{"formula": "SiGe", "sg": "R-3m", "xc": "DFT (PBE)", "lowest Γ-point phonon frequency excluding acoustic modes (imaginary reported as negative) [cm-1]": 77.79}
{"formula": "α-cristobalite SiO2", "sg": "P41212", "case": "-1.5% uniaxial strain along [001]", "xc": "DFT (PBE)", "remark": "without LO-TO splitting", "highest Γ-point phonon frequency [cm-1]": 1167, "measured": "unstrained SiO2 (P41212): highest zone-centre phonon = 1196 cm⁻¹ (powder, infrared spectroscopy)"}
{"formula": "YCo2Si2", "sg": "I4/mmm", "case": "on the lattice of YCo2Ge2", "xc": "DFT (PBEsol)", "average nearest-neighbor distance [Å]": 2.439, "mean distance between the silicon site and the 5 closest atoms [Å]": 2.354}
{"formula": "InSc3N4", "sg": "P-6m2", "xc": "DFT (PBEsol)", "density ρ [g/cc]": 4.681, "average nearest-neighbor distance [Å]": 2.141, "a-axis length [Å]": 3.708, "lattice parameter c [Å]": 9.106, "mean distance between the scandium site and the 4 closest atoms [Å]": 2.161}